Formula & Symmetry & System & experimental value & Theory & Result \\
\hline
Cu$_{4}$AgCo & Cm & - & - & DFT-PBE & theoretical density 9.060 g/cm^3; mean NN distance 2.567 Å; cell length a 8.344 Å; lattice parameter b 3.684 Å; c 5.305 Å; lattice parameter β (conventional cell) 108.8 deg \\
alpha-manganese(II) sulfate & - & spins ferromagnetic & MnSO4 (Cmcm): ordered moment = 4.8 μB (for Mn, 4.2 K, neutron powder diffraction) & DFT-PBE & maximum site-projected spin moment 4.875 μ_B \\